Computed values

| compound | space group | system | theory | volume [Å³ per atom] | experimental value |
|---|---|---|---|---|---|
| Pb₄SSeTe₂ | Pmm2, #25 | - | PET-OMAD-S (machine-learned potential) | 30 | - |
| ScLuCl₆ | R3, #146 | - | PET-OMat-S+D3(BJ) (machine-learned potential) | 27 | - |
| Ga2PAs | Cm | +3% biaxial strain in the (001) plane | PET-OMAD-S (machine-learned potential) | 22 | - |
| Li₂Na₂TeSe₃ | P3m1, #156 | under 0.5 GPa | PBE | 24 | - |
| ordered Sn₀.₅Ge₀.₅ | Imm2, #44 | uniaxial strain ε = -1% along [010] | GFN1-xTB (tight binding) | 28 | - |
| Ga₂In₂NSb₃ | R3m, #160 | - | revPBE | 29 | - |
| SnTiAs₂Se₂ | Imm2, #44 | - | optB88-vdW | 23 | - |
| 4H-silicon carbide | P6₃mc, #186 | +1.5% biaxial strain parallel to (0001) | PBE | 11 | unstrained SiC (R3m): volume = 10.33 Å³/atom (diffraction) |
| GeBiSbS₄ | R3m, #160 | - | LDA | 22 | - |
| Ge2N2O | Imm2 | - | SevenNet-l3i5 (machine-learned potential) | 14 | Ge2N2O (Cmc21): volume = 13.68 Å³/atom (diffraction) |
| vanadium dioxide(R) | - | ferromagnetic | PBE | 10 | VO2 (P42/mnm): volume = 9.77 Å³/atom (diffraction) |
| TiCu₂Cs₂Se₄ | P4₂/mcm, #132 | -3% biaxial strain parallel to (001) | PET-MAD-S 1.6 (machine-learned potential) | 27 | unstrained TiCu2Cs2Se4 (P42/mcm): volume = 27.08 Å³/atom (153 K, diffraction) |